At the PBEsol level, the calcium chromium oxide Ca2CrO4 in I4/mmm (+3% biaxial strain in the (001) plane, other dimensions held) shows a calculated band gap of 0.00 eV.
According to PBE, yttrium orthoaluminate (YAlO3) in R-3c has a calculated band gap of 5.04 eV.
According to r²SCAN, LaYAlGaO6 in R3 (-3% biaxial strain in the (0001) plane) has a calculated band gap of 5.41 eV.
According to HSE06, tungsten diarsenide (WAs2) in C2/m (on the lattice of NbAs2) has a calculated band gap of 0.00 eV.
According to HSE06, Ge4SSeTe2 in P2/m has a calculated band gap of 0.50 eV.
At the HSE06@PBE level, Zn4Se3Te in Cm shows a calculated band gap of 1.87 eV.
According to r²SCAN, the lanthanum lutetium tantalum oxide LaLuTa2O8 in C2 (+2% biaxial strain in the (001) plane, other dimensions held) has a calculated band gap of 4.50 eV.
According to r2SCAN+rVV10, iridium ditelluride (IrTe2) in C2/m has a calculated band gap of 0.00 eV. In experiments on IrTe2 (C2/m), the band gap is 0 eV (a metal, no gap).
At the HSE06@PBE level, the yttrium aluminum oxide YAl3O6 in C2/m shows a calculated band gap of 6.33 eV.
According to PBEsol, cobalt digermanide (CoGe2) in Cmce (+1% biaxial strain in the (001) plane, other dimensions held) has a calculated band gap of 0.00 eV. Experiment gives unstrained CoGe2 (phase not stated) a band gap of 0 eV (metallic, no gap).
According to PBE, TaTiRe2 intermetallic in P2/m (-1.5% biaxial strain in the (001) plane) has a calculated band gap of 0.00 eV.
According to GLLB-SC, the calcium magnesium hydride CaMg3H8 in Immm has a calculated band gap of 5.81 eV.